compound & symmetry & case & theory & result & experiment \\
\hline
tetragonal Al4ZnPd(100) surface & I422, no. 97 & 12.4 Å thick film & LDA & work function 4.48 eV & - \\
CsCl-type AuCs(110) surface & - & 6.2 Å thick film & HSE06@PBE & calculated bandgap 2.07 eV & bulk AuCs (Pm-3m): optical gap 2.6 eV (optical absorption) \\
InGaSeTe & R3m & sheet, 3 layers & PET-OMAD-S+D3(BJ) (machine-learned potential) & cleavage energy 0.54 J m⁻² & - \\
Hf4C3N & Pm-3m & Nb substituting for Hf (next to 6 C), 1 in 16 & r2SCAN & substitution energy E_sub 0.92 eV & - \\
BiSb5Se3Te6 & Cm & sheet, 2 layers & HSE06@PBE & IP 5.03 eV & - \\
hcp Al(10-10) surface & - & 9.9 Å thick film & PBEsol & work function 4.34 eV & Al (Fm-3m): work function 4.08 eV (approximate, electrode metal) \\
GaAlN2 & R3m & (11-20) surface, 7.8 Å film & PBEsol & conduction band minimum below the vacuum level 3.76 eV & - \\
CdI2-type TiTe2 & - & neutral Ti vacancy, supercell size: 27 atoms, chemical potential limit: Te-rich & r2SCAN+D3(BJ) & formation energy E_f 1.42 eV & - \\